## Rb2TeCl3Br3 [R3m], +4.5% uniaxial strain along [11-20]
DFT-PBEsol results
calculated VBM–CBM gap: 2.11 eV

## ReTaAs₃ [Cm]
DFT-PBE results
calculated VBM–CBM gap: 0.00 eV

## BiSbSeTe₂ [P1], applied [100]–[001] shear of +4.5%
r2SCAN+rVV10 results
calculated VBM–CBM gap: 0.33 eV

## W₄S₃Se₅ [Cm], Cm ordering, 40% unlike pairs
DFT-PBE results
calculated VBM–CBM gap: 0.94 eV

## Tl₄AsF [R3̄m], +3% strain along the [112̄0] axis, no transverse cell relaxation
DFT-PBEsol results
calculated VBM–CBM gap: 0.00 eV

## epsilon-Ag3Sn [Pmmn]
revPBE+D3(BJ) results
calculated VBM–CBM gap: 0.00 eV
experiment: band gap 0 eV (a metal, no gap)

## orthorhombic zinc germanium nitride [Pna2₁]
DFT-PBE results
calculated VBM–CBM gap: 1.92 eV
experiment: band gap 3.2 eV (powder, diffuse reflectance at room temperature)

## LiAg₂Sb [Fm3̄m]
WC results
calculated VBM–CBM gap: 0.00 eV

## CSi7 [R3], -1.5% uniaxial strain along [11-20], other dimensions held
DFT-PBEsol results
calculated VBM–CBM gap: 0.00 eV

## hexabromodisilane (SiBr₃) [C2/m], applied [100]–[010] shear of +1.12%
rev-vdW-DF2 results
calculated VBM–CBM gap: 3.78 eV

## Y₂ScInN₄ [R3m], -1.5% (0001) biaxial strain
DFT-PBEsol results
calculated VBM–CBM gap: 0.64 eV

## Hf₂GeSiTe₂ [P4̄m2]
DFT-HSE06 results
calculated VBM–CBM gap: 0.00 eV

## YSc3AlN5 [Imm2], +2.4% biaxial strain in the (010) plane
DFT-r2SCAN results
calculated VBM–CBM gap: 0.62 eV

## mercuric oxide (HgO) [P6₃mc]
DFT-HSE06 results
calculated VBM–CBM gap: 0.00 eV
experiment: HgO (Pnma): band gap 2.2 eV (at an unstated temperature)

## Li₃AuB₄C₄ [P2/m]
DFT-PBE results
calculated VBM–CBM gap: 0.00 eV

## Ba₂SnTiO₆ [P4/mmm], at p = 2 GPa
DFT-HSE06 results
calculated VBM–CBM gap: 3.25 eV

## WMoSSe₃ [Cm]
GW (G0W0 from PBEsol) results
calculated VBM–CBM gap: 1.16 eV

## ScPtSb [F4̄3m], constrained to the ScNiSb lattice
GW (G0W0 from PBEsol) results
calculated VBM–CBM gap: 1.02 eV

## MgSn₃Zn₂O₆ [P4mm], constrained to the CdSn₃Zn₂O₆ lattice
DFT-HSE06 results
calculated VBM–CBM gap: 0.83 eV

## ZrSn2S6, sheet
HSE06@PBE results
calculated VBM–CBM gap: 1.86 eV

## wurtzite CdSe [P63mc]
GW (G0W0 from PBE) results
calculated VBM–CBM gap: 1.31 eV
experiment: band gap 1.8 eV (0 K)

## TiNbS4 [R-3m]
DFT (LDA) results
calculated VBM–CBM gap: 0.00 eV

## SnGe₇S₂Se₆ [Pm], biaxially strained by +1.6% in the (001) plane, cell otherwise fixed
PBE0@PBE results
calculated VBM–CBM gap: 1.88 eV

## wurtzite gallium arsenide [P6₃mc]
GW (G0W0 from LDA) results
calculated VBM–CBM gap: 0.96 eV
experiment: GaAs (phase not stated): band gap 1.42 eV (approximate, undoped)

## InGaS₂ [P6̄m2], at p = 1 GPa
PBEsol+D3 results
calculated VBM–CBM gap: 1.05 eV

## NbMo₃S₇Se [Pm], -1.5% (001) biaxial strain
rev-vdW-DF2 results
calculated VBM–CBM gap: 0.00 eV

## titanium orthosilicate (TiSiO₄) [F4̄3m], at p = 3 GPa
DFT-HSE06 results
calculated VBM–CBM gap: 6.08 eV

## Cu₃TaAs₂I₂ [Cmm2]
DFT-HSE06 results
calculated VBM–CBM gap: 1.08 eV

## Li3VO4 [Pmn21], -0.75% biaxial strain in the (001) plane
r2SCANh results
calculated VBM–CBM gap: 5.32 eV
experiment: unstrained Li3VO4 (Pmn21): optical gap 3.87 eV (single crystal, UV-visible transmission edge)

## rutile-type silica, under uniaxial strain of -2.4% in the [110] direction
GW (G0W0 from LDA) results
calculated VBM–CBM gap: 8.23 eV
experiment: unstrained SiO2 (P42/mnm): optical gap 8.75 eV (single crystal, 290 K, optical absorption threshold)

## Si₃CO₈ [P1]
DFT-r2SCAN results
calculated VBM–CBM gap: 6.61 eV

## IrCoSi₂ [P2₁], -0.5% (001) biaxial strain
HSE03 results
calculated VBM–CBM gap: 0.00 eV